{"compound": "trigonal AlGaBAs3", "space_group": "P3m1", "method": "PBEsol", "formation energy from the elements [eV per atom]": -0.1}
{"compound": "cubic AlZnAgTi", "space_group": "F-43m", "method": "HSE06", "formation energy from the elements [eV per atom]": 0.0}
{"compound": "monoclinic Mg3CdS2Te2", "space_group": "Pm", "method": "LMBJ", "conduction-band effective mass [mₑ]": 0.29}
{"compound": "Au3In", "space_group": "Pmmn", "system": "-0.75% biaxial strain in the (001) plane", "method": "r²SCAN", "remark": "without LO-TO splitting", "maximum zone-center phonon frequency (no LO-TO splitting) [cm⁻¹]": 158}
{"compound": "Cu2SiO4", "space_group": "I-42d", "system": "-0.8% biaxial strain in the (001) plane", "method": "r²SCAN", "remark": "without LO-TO splitting", "maximum zone-center phonon frequency (no LO-TO splitting) [cm⁻¹]": 895}
{"compound": "CdGaAsS", "space_group": "R3m", "method": "PBEsol", "stiffness matrix element C13 [GPa]": 38.89, "stiffness matrix element C33 [GPa]": 126.7, "stiffness matrix element C44 [GPa]": 24.79, "Poisson's ratio (Hill)": 0.302, "polycrystalline P-wave velocity [km s⁻¹]": 4.522, "transverse elastic wave velocity in the polycrystal [km s⁻¹]": 2.406}
{"compound": "orthorhombic PbCu2S2Se", "space_group": "Imm2", "method": "r²SCAN", "D_calc [g/cm³]": 5.985, "average nearest-neighbor distance ⟨dNN⟩ [Å]": 2.354, "lattice parameter a [Å]": 3.931, "unit-cell edge length b [Å]": 12.20, "cell length c [Å]": 5.522, "average distance from the Pb site to its 4 nearest neighbors [Å]": 2.721}
{"compound": "cubic AlPdZrLi", "space_group": "F-43m", "method": "PET-OMAD-S (machine-learned potential)", "min. optical phonon freq. at Γ (imag. as negative) [cm⁻¹]": 172.2, "directionally averaged lattice thermal conductivity κL at room temperature [W m-1 K-1]": 6.580, "average κL at room temperature (isotopically pure) [W m-1 K-1]": 6.793}
{"compound": "rhombohedral Cd4BeSeTe4", "space_group": "R3m", "method": "PBEsol+D3(BJ)", "remark": "doubtful: it includes the strain energy of another functional's geometry", "formation energy from the elements [eV per atom]": -0.2}
{"compound": "tetragonal PdBaGe3", "space_group": "I4mm", "system": "at 0.5 GPa", "method": "HSE06", "volume [A^3/atom]": 22}
{"compound": "triclinic ZnCdSi2SbP3", "space_group": "P1", "method": "HSE06", "formation energy from the elements [eV per atom]": -0.2}
{"compound": "triclinic Al2Cd2ZnS6", "space_group": "P1", "method": "PBEsol", "volume [A^3/atom]": 23}
{"compound": "HfMoGe", "space_group": "Pnma", "system": "+0.5% biaxial strain in the (010) plane", "method": "SevenNet-0 (machine-learned potential)", "min. optical phonon freq. at Γ (imag. as negative) [cm⁻¹]": 58.30}
{"compound": "tetragonal Sc2La2Si2N", "space_group": "I4/mmm", "method": "HSE06", "formation energy from the elements [eV per atom]": -1.2}
{"compound": "monoclinic SrGeAs2O8", "space_group": "C2/m", "method": "HSE06", "min. optical phonon freq. at Γ (imag. as negative) [cm⁻¹]": 20.59}
{"compound": "monoclinic Cu2SiS3", "system": "+3.6% shear strain between [010] and [100]", "method": "PBEsol", "remark": "without LO-TO splitting", "maximum zone-center phonon frequency (no LO-TO splitting) [cm⁻¹]": 544}
{"compound": "rhombohedral In3Sr", "space_group": "R-3m", "method": "BEEF-vdW", "remark": "doubtful: it relaxed to a cell whose proportions differ from the given one's by over 8%", "volume [A^3/atom]": 32}
{"compound": "ZrTiSn2C4", "space_group": "P3m1", "method": "r²SCAN", "min. optical phonon freq. at Γ (imag. as negative) [cm⁻¹]": 66.10}
{"compound": "Ti3SiN2", "space_group": "P63/mmc", "method": "PBEsol", "volume [A^3/atom]": 11}
{"compound": "tetragonal MoNa2OBr5", "space_group": "I4mm", "method": "PBEsol", "remark": "not the ground state; doubtful", "conduction-band effective mass [mₑ]": 1.21}
{"compound": "orthorhombic silver selenide", "space_group": "P2_12_12_1", "method": "PET-OMAD-S (machine-learned potential)", "Hill-averaged shear modulus GH [GPa]": 16.15, "Hill Young's modulus EH [GPa]": 45.20, "Poisson's ratio (Hill)": 0.399, "polycrystalline P-wave velocity [km s⁻¹]": 3.343, "transverse elastic wave velocity in the polycrystal [km s⁻¹]": 1.370, "Debye temperature from elastic constants [K]": 173.2, "experiment": "Debye temperature 141 K (298 K)"}
{"compound": "monoclinic Al4NbTaHf6", "space_group": "C2/m", "method": "PET-OMAD-S (machine-learned potential)", "B0 [GPa]": 119}
{"compound": "tetragonal ZrAlNaO4", "space_group": "I-4", "method": "MACE-MPA-0 (machine-learned potential)", "Hill-averaged shear modulus GH [GPa]": 21.57, "Hill Young's modulus EH [GPa]": 54.88, "stiffness matrix element C11 [GPa]": 64.39, "stiffness matrix element C12 [GPa]": 24.06, "stiffness matrix element C13 [GPa]": 30.59, "stiffness matrix element C33 [GPa]": 62.60}
{"compound": "MgLaPt", "space_group": "P4/nmm", "method": "MACE-MPA-0 (machine-learned potential)", "B0 [GPa]": 60}
{"compound": "tetragonal SnAgAu2", "space_group": "P4/mmm", "method": "r2SCAN+rVV10", "average DOS within approximately ±0.2 eV of the Fermi level [states/eV per atom]": 0.268, "avg. Fermi velocity vF [10⁵ m/s]": 10.46}
{"compound": "cubic PdAuZrMg", "space_group": "F-43m", "method": "WC", "formation energy from the elements [eV per atom]": -0.7}
{"compound": "tetragonal ZnAuMg6", "space_group": "I4/mmm", "method": "r²SCAN", "e-ph resistivity at room temperature (I ∥ ab) [uOhm cm]": 7.235, "c-axis electron-phonon resistivity at room temperature [uOhm cm]": 7.843, "electron-phonon mass enhancement parameter λ": 0.390, "electron mean free path at room temperature [nm]": 14.19}
{"compound": "HgPbSe2", "space_group": "Pmc21", "method": "PBEsol", "formation energy from the elements [eV per atom]": -0.2}
{"compound": "orthorhombic Ag2Au", "space_group": "Immm", "method": "PET-OMAD-S (machine-learned potential)", "B0 [GPa]": 128}
{"compound": "In3GaP4", "space_group": "R-3m", "method": "HISS", "calculated E_gap [eV]": 0.0, "experiment": "In0.75Ga0.25P (P63mc): band gap 1.6 eV (nanostructure, 10 K, photoluminescence assigned to band-to-band emission)"}
{"compound": "rhombohedral CuCs5As2", "space_group": "R-3m", "method": "PBEsol", "conduction-band effective mass [mₑ]": 0.42}
{"compound": "tetragonal Zr2YN3", "space_group": "I4/mmm", "method": "r2SCAN-L", "formation energy from the elements [eV per atom]": -1.9}